DFT results

Crystal, Space group, Functional, Remark, ΔEf [eV per atom], observed
B3N2Sb, P-6m2, LAK, doubtful: it includes the strain energy of another functional's geometry, 1.53, -
lithium gold tantalum oxide (LiAuTa2O6), R3, WC, doubtful: it includes the strain energy of another functional's geometry, -2.21, -
TiAgAl2, P4/mmm, DFT-PBE, -, -0.30, -
CaZn3O4, Amm2, DFT-r2SCAN, -, -1.93, -
rutile vanadium dioxide, -, PBE+D2, doubtful: it includes the strain energy of another functional's geometry, -2.43, "formation enthalpy = -713 kJ/mol, or -2.46 eV/atom (tetragonal)"
ZnSiN2, P3m1, DFT-PBEsol, -, -0.84, -
orthorhombic tin(II) selenide, Pnma, MACE-MPA-0 (machine-learned potential), doubtful: it includes the strain energy of another functional's geometry, -0.44, "formation enthalpy = -91 kJ/mol (298 K, thermochemical tables)"
Sc4GeO8, C2/m, LAK, doubtful: it includes the strain energy of another functional's geometry, -3.32, -